Compound; Space group; System; measured; Functional; Remark; Result
InGaN2; P-4m2, tetragonal; -; -; PET-OMAD-S (machine-learned potential); -; "elastic stiffness c44 95.09 GPa; Poisson's ratio (Voigt–Reuss–Hill average) 0.300; empirical Vickers hardness estimate 10.60 GPa; longitudinal acoustic velocity (polycrystalline average) 6.097 km s⁻¹; transverse wave speed c_T in a polycrystalline solid 3.259 km s⁻¹; elastic Debye temperature θ_D 456.9 K"
NiAs-type palladium monotelluride; -; -; Debye temperature 213 K (NiAs-type hexagonal, single crystal, calorimetric, low-temperature specific heat); PET-OMAD-S (machine-learned potential); -; "elastic stiffness c44 24.52 GPa; Poisson's ratio (Voigt–Reuss–Hill average) 0.397; longitudinal acoustic velocity (polycrystalline average) 3.917 km s⁻¹; transverse wave speed c_T in a polycrystalline solid 1.617 km s⁻¹; elastic Debye temperature θ_D 197.1 K"
Ga2AlP2Sb; P3m1, trigonal; -; -; PET-OMAD-S (machine-learned potential); -; "elastic stiffness c44 32.83 GPa; Poisson's ratio (Voigt–Reuss–Hill average) 0.276; empirical Vickers hardness estimate 5.428 GPa; longitudinal acoustic velocity (polycrystalline average) 5.221 km s⁻¹; transverse wave speed c_T in a polycrystalline solid 2.905 km s⁻¹; elastic Debye temperature θ_D 339.9 K"
NbIr3; Pm-3m, cubic; -; -; PBEsol; -; "elastic stiffness c44 269.3 GPa; Poisson's ratio (Voigt–Reuss–Hill average) 0.235; longitudinal acoustic velocity (polycrystalline average) 5.815 km s⁻¹; transverse wave speed c_T in a polycrystalline solid 3.421 km s⁻¹; elastic Debye temperature θ_D 461.8 K"
L10 PtZn; -; at 2.5 GPa; -; PET-OMAD-S (machine-learned potential); -; "elastic stiffness c44 86.08 GPa; Poisson's ratio (Voigt–Reuss–Hill average) 0.341; longitudinal acoustic velocity (polycrystalline average) 4.327 km s⁻¹; transverse wave speed c_T in a polycrystalline solid 2.125 km s⁻¹; elastic Debye temperature θ_D 296.4 K"
SnSi3; P3m1, trigonal; +2% equibiaxial strain in (0001); -; PBEsol; -; "elastic stiffness c44 35.11 GPa; strain energy per atom 9.260 meV atom⁻¹; average in-plane stress (tensile positive) 3.135 GPa; Poisson's ratio (Voigt–Reuss–Hill average) 0.235; longitudinal acoustic velocity (polycrystalline average) 5.792 km s⁻¹; transverse wave speed c_T in a polycrystalline solid 3.409 km s⁻¹"
B2 RuGa; -; -; -; PBEsol; -; "elastic stiffness c44 124.7 GPa; Poisson's ratio (Voigt–Reuss–Hill average) 0.304; longitudinal acoustic velocity (polycrystalline average) 5.870 km s⁻¹; transverse wave speed c_T in a polycrystalline solid 3.117 km s⁻¹; elastic Debye temperature θ_D 436.9 K"
fcc technetium; -; -; "Tc (A3, P63/mmc): Debye temperature 411 K; Tc (hcp, P63/mmc): Poisson's ratio 0.31, longitudinal speed of sound 6.22 km/s (polycrystal, 298 K), transverse speed of sound 3270 m/s (polycrystal, 298 K)"; rev-vdW-DF2; -; "elastic stiffness c44 175.2 GPa; Poisson's ratio (Voigt–Reuss–Hill average) 0.299; longitudinal acoustic velocity (polycrystalline average) 6.654 km s⁻¹; transverse wave speed c_T in a polycrystalline solid 3.564 km s⁻¹; elastic Debye temperature θ_D 487.4 K"
B2 RuZr; Pm-3m; -; -; PBEsol; -; "elastic stiffness c44 69.58 GPa; Poisson's ratio (Voigt–Reuss–Hill average) 0.310; longitudinal acoustic velocity (polycrystalline average) 5.771 km s⁻¹; transverse wave speed c_T in a polycrystalline solid 3.026 km s⁻¹; elastic Debye temperature θ_D 392.7 K"
Ga2PSb; P-4m2, tetragonal; -; -; PET-OMAD-S (machine-learned potential); -; "elastic stiffness c44 43.67 GPa; Poisson's ratio (Voigt–Reuss–Hill average) 0.265; empirical Vickers hardness estimate 5.156 GPa; longitudinal acoustic velocity (polycrystalline average) 4.594 km s⁻¹; transverse wave speed c_T in a polycrystalline solid 2.600 km s⁻¹; elastic Debye temperature θ_D 298.4 K"
Ti2MoAl5; P4/mmm, tetragonal; -; -; PBEsol; -; "elastic stiffness c44 96.33 GPa; Poisson's ratio (Voigt–Reuss–Hill average) 0.278"
wurtzite indium monoarsenide; -; -; "InAs (F-43m): Poisson's ratio 0.3, Knoop hardness 381 kgf/mm², or 3.74 GPa (300 K), longitudinal speed of sound 4.35 km/s, transverse speed of sound 2.35 km/s; InAs (zincblende, F-43m): Debye temperature 251 K (calorimetric, low-temperature limit)"; PET-OMAD-S (machine-learned potential); -; "elastic stiffness c44 21.58 GPa; Poisson's ratio (Voigt–Reuss–Hill average) 0.298; empirical Vickers hardness estimate 3.675 GPa; longitudinal acoustic velocity (polycrystalline average) 3.898 km s⁻¹; transverse wave speed c_T in a polycrystalline solid 2.090 km s⁻¹; elastic Debye temperature θ_D 228.1 K"
niobium monophosphide; I41md, tetragonal; at 12 GPa; NbP (tetragonal non-centrosymmetric, I41md) at ambient pressure: C44 109 GPa (single crystal, 77 K, ultrasound pulse-echo); PBEsol; -; "elastic stiffness c44 118.6 GPa; Poisson's ratio (Voigt–Reuss–Hill average) 0.285; longitudinal acoustic velocity (polycrystalline average) 7.756 km s⁻¹; transverse wave speed c_T in a polycrystalline solid 4.254 km s⁻¹; elastic Debye temperature θ_D 576.1 K"
CaTiO3; R-3; -; CaTiO3 (perovskite, Pnma): Poisson's ratio 0.25, longitudinal speed of sound 8.84 km/s (isotropic aggregate value), transverse speed of sound 5.07 km/s (isotropic aggregate), Debye temperature 750 K (from elastic constants, from room-temperature mean sound velocity); PET-OMAD-S (machine-learned potential); -; "elastic stiffness c44 58.14 GPa; Poisson's ratio (Voigt–Reuss–Hill average) 0.310; longitudinal acoustic velocity (polycrystalline average) 7.700 km s⁻¹; transverse wave speed c_T in a polycrystalline solid 4.040 km s⁻¹; elastic Debye temperature θ_D 588.9 K"
Hf3MoN4; P-6m2, hexagonal; -; -; PET-OMAD-S (machine-learned potential); -; "elastic stiffness c44 124.6 GPa; Poisson's ratio (Voigt–Reuss–Hill average) 0.291; longitudinal acoustic velocity (polycrystalline average) 5.822 km s⁻¹; transverse wave speed c_T in a polycrystalline solid 3.159 km s⁻¹; elastic Debye temperature θ_D 472.9 K"
Hf2CO; R3m, rhombohedral; -; -; SevenNet-0 (machine-learned potential); doubtful: it relaxed to a cell whose proportions differ from the given one's by over 8%; "elastic stiffness c44 31.58 GPa; Poisson's ratio (Voigt–Reuss–Hill average) 0.414; longitudinal acoustic velocity (polycrystalline average) 4.474 km s⁻¹; transverse wave speed c_T in a polycrystalline solid 1.710 km s⁻¹; elastic Debye temperature θ_D 234.8 K"